PBEsol+D3(BJ) gives monoclinic Al3As5In3Sb (Cm, no. 8) a calculated maximum gap around the Fermi energy of 0.212 eV and a calculated electronic gap between occupied and empty levels of 0.212 eV.

PBEsol+D3(BJ)-ATM predicts that a neutral I vacancy (4-fold site) in CsCu2I3 (Cmcm) (24-atom cell) has a calculated maximum gap around the Fermi energy of 1.671 eV and a calculated electronic gap between occupied and empty levels of 0.000 eV.

Experiment gives undoped B4C (R-3m) a band gap of 2.09 eV (optical measurements). DFT (PBEsol) predicts that a neutral C-site vacancy (2-fold site) in rhombohedral B4C (R-3m, no. 166) (supercell size: 30 atoms) has a calculated maximum gap around the Fermi energy of 1.115 eV and a calculated electronic gap between occupied and empty levels of 0.358 eV.

HSE06@PBE gives CsRbLiInCl6 (F-43m) a calculated maximum gap around the Fermi energy of 4.340 eV and a calculated electronic gap between occupied and empty levels of 4.340 eV.

HSE06 hybrid DFT predicts that a Ti dopant on a Nb site in rhombohedral Li2NbO6Ta (R3, no. 146) (1 in every 4 substituted) has a calculated maximum gap around the Fermi energy of 4.597 eV, a calculated electronic gap between occupied and empty levels of 0.000 eV, a net spin magnetization integrated over the cell of 1 μ_B and a largest local magnetic moment (spin contribution) of 0.126 μ_B.

PBE0 gives trigonal AlAs3GaIn (P3m1, no. 156) a calculated maximum gap around the Fermi energy of 1.711 eV and a calculated electronic gap between occupied and empty levels of 1.711 eV.

HSE06@PBE predicts that monoclinic GeN2OSi (P2_1, no. 4) has a calculated maximum gap around the Fermi energy of 5.373 eV and a calculated electronic gap between occupied and empty levels of 5.373 eV.

In the lab, As2Se3 (amorphous) shows an optical gap of 1.8 eV (approximate). HSE06@PBE predicts that As2Se3 (C2/m) has a calculated maximum gap around the Fermi energy of 0.963 eV and a calculated electronic gap between occupied and empty levels of 0.963 eV.

HSE06 hybrid DFT predicts that monoclinic Mg3S8Zn5 (Pm, no. 6) has a calculated maximum gap around the Fermi energy of 3.615 eV and a calculated electronic gap between occupied and empty levels of 3.615 eV.

HSE06 hybrid DFT predicts that monoclinic Al4AsP3 (Cm, no. 8) has a calculated maximum gap around the Fermi energy of 2.189 eV and a calculated electronic gap between occupied and empty levels of 2.189 eV.

When Al0.4Ga0.6N (alloy, wurtzite, P63mc) is measured, the band gap is 4.22 eV (film, 295 K, optical transmission). DFT-LDA gives Ga3Al2N5 (R3m) a calculated maximum gap around the Fermi energy of 2.505 eV and a calculated electronic gap between occupied and empty levels of 2.505 eV.

DFT (PBE) predicts that neutral antisite In on the Ga sublattice (site 1 of 2) in rhombohedral AlGa2InO6 (R3, no. 146) (supercell size: 40 atoms) has a calculated maximum gap around the Fermi energy of 2.590 eV and a calculated electronic gap between occupied and empty levels of 2.590 eV.

HSE06 hybrid DFT gives a neutral O-site vacancy (next to 2 Ti) in monoclinic Ca2MnO8Ti2 (C2/m, no. 12) (supercell size: 26 atoms) (remark: doubtful) a calculated maximum gap around the Fermi energy of 1.382 eV.

In experiments on HfTiO4 (orthorhombic, Pbcn), the optical gap is 3.42 eV (nanostructure, nanocrystalline sputtered film, allowed indirect transition, optical transmission). mBJ gives Pd substituting for Hf in HfTiO4 (P-421m) (1 in 4) a calculated maximum gap around the Fermi energy of 1.823 eV and a calculated electronic gap between occupied and empty levels of 1.823 eV.

Experimentally, undoped ClFPb (P4/nmm) has an optical gap of 4.59 eV (single crystal, transmission edge). DFT (PBE) gives a neutral F-site vacancy in matlockite ClFPb (supercell size: 24 atoms) a calculated maximum gap around the Fermi energy of 2.478 eV and a calculated electronic gap between occupied and empty levels of 0.256 eV.

DFT-LDA predicts that neutral antisite Bi on the Te sublattice (next to 3 Bi) in a sheet of Bi4Sb2Te9 (supercell size: 30 atoms) has a calculated maximum gap around the Fermi energy of 0.603 eV and a calculated electronic gap between occupied and empty levels of 0.000 eV.

DFT (PBE) gives trigonal F3H6P3Y2 (P321, no. 150) a calculated maximum gap around the Fermi energy of 3.156 eV and a calculated electronic gap between occupied and empty levels of 3.156 eV.

In experiments on undoped Se2Si (phase not stated), the band gap is 2.4 eV. HSE06@PBE gives a P dopant on a Se site in monoclinic Se2Si (C2/c, no. 15) (1 in every 24 substituted) a calculated maximum gap around the Fermi energy of 1.228 eV, a calculated electronic gap between occupied and empty levels of 1.222 eV, a net spin magnetization integrated over the cell of 1 μ_B and a largest local magnetic moment (spin contribution) of 0.247 μ_B.

DFT-LDA gives a neutral Si-site vacancy (site 1 of 4) in rhombohedral C5Si4Sn (R3m, no. 160) (supercell size: 30 atoms) (remark: doubtful) a calculated maximum gap around the Fermi energy of 0.857 eV.

optB88-vdW gives a neutral O-site vacancy (site 8 of 8) in monoclinic Ga2NbO8Sb (Cm, no. 8) (supercell size: 36 atoms) a calculated maximum gap around the Fermi energy of 1.412 eV and a calculated electronic gap between occupied and empty levels of 0.910 eV.

DFT (PBE) predicts that a Sb dopant on a S site in trigonal Cd2SSe (P3m1, no. 156) (1 in every 9 substituted) has a calculated maximum gap around the Fermi energy of 0.222 eV and a calculated electronic gap between occupied and empty levels of 0.037 eV.

HSEsol predicts that trigonal Al3As2P (P3m1, no. 156) (biaxial ε∥ = +1.2% in (0001) ∥ {111}_cubic) has a calculated maximum gap around the Fermi energy of 2.015 eV and a calculated electronic gap between occupied and empty levels of 2.015 eV.

PBEsol0 predicts that Sb substituting for S (site 2 of 3) in Mg7S6Se (Imm2) (8.33% Sb) has a calculated maximum gap around the Fermi energy of 1.635 eV and a calculated electronic gap between occupied and empty levels of 0.000 eV.

MS2 predicts that Cd substituting for Al in Ga2Al2AsP3 (Fmm2) (1 in 8) has a calculated maximum gap around the Fermi energy of 1.504 eV and a calculated electronic gap between occupied and empty levels of 0.000 eV.